First-principles data

| formula | space group | observed | method | result |
|---|---|---|---|---|
| rhombohedral PaMn3Se6 | No. 146 | - | r2SCAN | orbital-resolved DOS at E_F for Mn 3d (eV⁻¹ per Mn atom) 0.26; orbital-resolved DOS at E_F for Pa 6d (eV⁻¹ per Pa atom) 0.12; orbital-resolved DOS at E_F for Pa 5f (eV⁻¹ per Pa atom) 0.41; orbital-resolved DOS at E_F for Se 4p (eV⁻¹ per Se atom) 0.39 |
| K2AsS3 | C2/m | - | r2SCAN+rVV10 | energy offset between the first and second valence bands 0.00 eV |
| ScIr3Si7 | R-3c | - | r2SCAN | ε″ (interband, 0.5 eV) 1.3; ε″ (interband, 0.75 eV) 5.1; ε″ (interband, 1 eV) 6.6; ε″ (interband, 1.25 eV) 9.9; ε″ (interband, 1.5 eV) 14; ε″ (interband, 2 eV) 14 |
| W3Mo | Cmmm | - | r2SCAN | ε″ (interband, 3 eV) 23; ε″ (interband, 5 eV) 23 |
| Ba3U2NpO9 | P-3m1 | - | r2SCAN+U | Np 6d orbital occupancy per atom 1.5; barycentre of the filled part of the Np 6d band referenced to the valence band edge E_v -5.74 eV; Np 5f orbital occupancy per atom 3.8; barycentre of the filled part of the Np 5f band referenced to the valence band edge E_v -2.43 eV; O 2p orbital occupancy per atom 4.8; barycentre of the filled part of the O 2p band referenced to the valence band edge E_v -4.90 eV |
| tetragonal CuTlF3 | No. 140 | - | r2SCAN+U | mean atomic volume 14.3 Å³/atom |
| tetragonal GaTi3 | No. 139 | GaTi3 (P63/mmc): volume = 16.54 Å³/atom (diffraction) | r2SCAN | mean atomic volume 16.4 Å³/atom |
| CuAl3P2Se2 | P-4m2 | - | r2SCAN shifted to the HSE06 gap | long-wavelength limit of the optical refractive index n_∞ 2.59; ε_∞ 6.70; refractive index n (λ = 589 nm) 2.76; zero-frequency electronic birefringence Δn(0) 0.053; birefringence at 589 nm 0.068; direct absorption edge (α = 1 μm⁻¹) 2.62 eV |
| rhombohedral Al6Zn7 | No. 166 | - | r2SCAN | orbital-resolved DOS at E_F for Zn 3d (eV⁻¹ per Zn atom) 0.014; orbital-resolved DOS at E_F for Al 3p (eV⁻¹ per Al atom) 0.29 |
| orthorhombic BiLiCs2 | No. 63 | - | r2SCAN+rVV10 | mean atomic volume 44.5 Å³/atom |
| orthorhombic In2PtPd6 | No. 69 | - | r2SCAN | unscreened Drude plasma energy 5.74 eV; unscreened plasma energy (minimum over polarisation directions) 5.41 eV; plasmonic quality factor −ε_1/ε_2 at 633 nm 0.57; solar-weighted absorptance of an optically thick sample 34 %; luminous transmittance T_lum for a 10 nm thin film 29 %; width of the energy range where the principal components of Re ε differ in sign 0.00 eV |
| orthorhombic Cr4Sc2Ge5 | No. 72 | - | r2SCAN | Sc 3d orbital occupancy per atom 2.0; barycentre of the filled part of the Sc 3d band referenced to the Fermi energy -2.27 eV; Cr 3d orbital occupancy per atom 5.1; barycentre of the filled part of the Cr 3d band referenced to the Fermi energy -2.24 eV; Ge 4s orbital occupancy per atom 1.4; barycentre of the filled part of the Ge 4s band referenced to the Fermi energy -9.21 eV |
| TiSe | P21/m | TiSe (phase not stated): formation enthalpy = -1.15 eV/atom (298.15 K, provisional value, uncertainty 42 kJ/mol, phase homogeneity range uncertain, calorimetry) | r2SCAN+rVV10 | formation energy per atom -1.25 eV per atom |
| YSbS3 | P21/m | - | r2SCAN+SOC | VB spin splitting 0.00 meV; spin-splitting parameter α of the valence band 0.00 eV Å; spin splitting Δ_CB 0.00 meV; spin-splitting parameter α of the conduction band 0.00 eV Å |
| rhombohedral InAgPtBa | No. 160 | - | r2SCAN | formation energy per atom -0.58 eV per atom |
| PdAu2Bi | F-43m | - | r2SCAN | average partial charge on palladium by Bader partitioning -0.18 e; average partial charge on gold by Bader partitioning -0.28 e; average partial charge on bismuth by Bader partitioning 0.74 e |